First-principles data

Calculations on 6H-cesium manganese fluoride with r²SCAN yield a maximum local magnetic moment of 4.26 μ_B, a magnetisation μ0M of 0.00 T and an energy by which FM order is favored over the best competing order of -29 meV per magnetic atom. As measured, CsMnF3 (Pm-3m) has an ordered moment of 4.77 μB (for Mn, 10 K, neutron powder diffraction).

With r2SCAN+U, we obtain for Li₂Mn₃F₁₂ (space group No. 35) (remark: the magnetic order is undecided) a maximum local magnetic moment of 4.12 μ_B, a magnetisation μ0M of 0.66 T and an energy by which FM order is favored over the best competing order of 0.0 meV per magnetic atom.

Calculations on CsMgFeSe₃ (space group No. 63) with r2SCAN+rVV10 yield a maximum local magnetic moment of 3.51 μ_B, a magnetisation μ0M of 0.00 T and an energy by which FM order is favored over the best competing order of -219.5 meV per magnetic atom.

Calculations on CrO₂ (chromium dioxide) (space group No. 59) with GGA-PBE yield a maximum local magnetic moment of 1.66 μ_B, a magnetisation μ0M of 0.63 T, an unsigned degree of spin polarisation at EF of 100 % and an energy by which FM order is favored over the best competing order of 1 meV per magnetic atom. When CrO2 (P42/mnm) is measured, the saturation magnetisation is 0.647 T (298 K).

Calculations on NiMn(PO₄)₂ (space group No. 12) with r²SCAN yield a maximum local magnetic moment of 2.48 μ_B, a magnetisation μ0M of 0.00 T and an energy by which FM order is favored over the best competing order of -8 meV per magnetic atom.

Calculations on PuO₂(OH)₂·4H₂O (space group No. 1) with r2SCAN+rVV10 (remark: the magnetic order is undecided) yield a maximum local magnetic moment of 1.62 μ_B and a magnetisation μ0M of 0.13 T.

With r2SCAN+rVV10, we obtain for KNaCoO₃ (space group No. 9) a maximum local magnetic moment of 2.78 μ_B, a magnetisation μ0M of 0.00 T and an energy by which FM order is favored over the best competing order of -303 meV per magnetic atom.

Calculations on CsCoPdF₅ (space group No. 74) with r2SCAN+U yield a maximum local magnetic moment of 2.64 μ_B, a magnetisation μ0M of 0.00 T and an energy by which FM order is favored over the best competing order of -3 meV per magnetic atom.